Simulation summary

r2SCAN+U gives ZnNi2Co2O8 (Imm2) (element: Li) a calculated band gap once filled with Li of 0.00 eV.
the RPA on the volume (on PBEsol's orbitals) gives Cu1 Li1 Te1 (F$\bar{4}$3m, #216) a volume by the RPA of 18.93 Å³ per atom.
r2SCAN gives Au3 Ga5 La2 (P4mm, #99) a volume of 20.7 Å³ per atom.
r2SCAN+D4 predicts that NbOI3 (C2) has a volume of 32.2 Å³ per atom.
r2SCAN gives Cu1 H1 Si1 Ti1 (P4/nmm, #129) a shear modulus of 86 GPa and a Young's modulus of 218 GPa.
PBE predicts that C1 Ru2 Si1 Sm1 (Cmcm, #63) (remark: 4f moments left out) has a net magnetic moment of 0.00 μB per atom.
HSE06 predicts that Ba4 O11 Sr2 Ta2 (I4/m, #87) has a calculated band gap of 3.49 eV.
PBE predicts that dicobalt carbide (Co$_2$C) (P4$_2$/mnm, #136) has a density of 7.73 g/cm³, an energy above competing phases of 127 meV/atom, a cohesive energy of 5.84 eV/atom and a states at Fermi level of 0.94 per eV per atom. When Co2C (Pnnm) is measured, the density is 7.76 g/cm³.
HSE06 gives LiCoO2 (P-1, no. 2) a calculated band gap of 2.04 eV.
r2SCAN predicts that MgTiNi2Sb2 (I-42d) has a net magnetic moment of 0.00 μB per atom.
r2SCAN+D4 gives cinnabar-type mercury(II) telluride a volume of 31.5 Å³ per atom. Experimentally, HgTe (F-43m) has a volume of 33.50 Å³/atom (diffraction).
PBE gives Al5 Ta2 W8 (Cmmm, #65) a calculated band gap of 0.00 eV.